Computed values

Li2PbS2Se2Sn [P2], P2 configuration, 44% heteroatomic pairs by PET-OMat-S (machine-learned potential) (remark: doubtful) → heat of formation -0.78 eV per atom
87R-silicon carbide [R3m], (0001) biaxial strain, ε = +1.6% by GFN1-xTB (tight binding) (remark: doubtful: the result may have an error that comes from the set-up or the analysis) → harmonic average of the effective mass of holes over crystal directions 0.876 mₑ [measured: unstrained SiC (phase not stated): hole mass 1 m_e (mean value)]
Ag2CrFSe2 [Pmmn], ferromagnetic by DFT-PBEsol → net magnetization 0.50 Bohr magnetons per atom
B20 chromium monogermanide [P213], P = 9 GPa by DFT-HSE06 → theoretical band gap Eg 0.00 eV
uranium nickel phosphide UNi2P2 [I4/mmm], uniaxial [110] strain of +0.75% by DFT-r2SCAN → net magnetization 0.48 Bohr magnetons per atom
Pd-Cu compound Pd2Cu3 [I4/mmm] by EAM (force field) (remark: doubtful: it relaxed to a cell whose proportions differ from the given one's by over 8%) → lowest q = 0 optical phonon frequency ν_opt (minus sign if imaginary) 108.9 1/cm
chromium titanium niobium nitride CrTi2NbN4 [Cm], parallel spin alignment by DFT-PBEsol → a-axis lattice constant 5.197 Å, b lattice parameter 3.000 Å, unit-cell edge length c 9.779 Å, D_calc 6.568 g/cm3, avg. NN distance rNN 2.083 Å
Ta-Ni compound Ta3Ni [Pm-3n] by DFT-r2SCAN → ν_VRH 0.291, vL (polycrystal) 4.794 km/s, shear sound speed (polycrystalline) 2.605 km/s, Debye temperature ΘD from the average sound velocity 341.6 K
CaGe8Mg3O20 [Pm] by DFT (LDA) (remark: doubtful: it includes the strain energy of another functional's geometry) → heat of formation -2.30 eV per atom
strontium nickel phosphide SrNiP6 [C2/m] by PET-OMat-S (machine-learned potential) → heat of formation -0.37 eV per atom
B20 nickel monosilicide, +3% shear deformation between [001] and [110] by PET-OMat-S (machine-learned potential) → strain energy per atom 1.613 meV per atom, shear stress 1.505 GPa
C4H12Al2B12Cl12 [P21/c] by rVV10 → atomic volume 15.0 Å³ per atom [measured: volume 15.47 Å³/atom (100 K, diffraction)]
C14H12F12I2N2 [P-1], P = 6 GPa by HISS → theoretical direct band gap 5.539 eV
C6H10N4O [P-1] by r²SCAN+D3(BJ) (remark: doubtful) → harmonic average of the effective mass of holes over crystal directions 4.781 mₑ
Mo5S2Se4Te4 [P3m1] by DFT-HSE06 (remark: doubtful: it includes the strain energy of another functional's geometry) → heat of formation -0.32 eV per atom
AlAs5B2Ga2 [Imm2] by TASK → harmonic average of the effective mass of holes over crystal directions 0.207 mₑ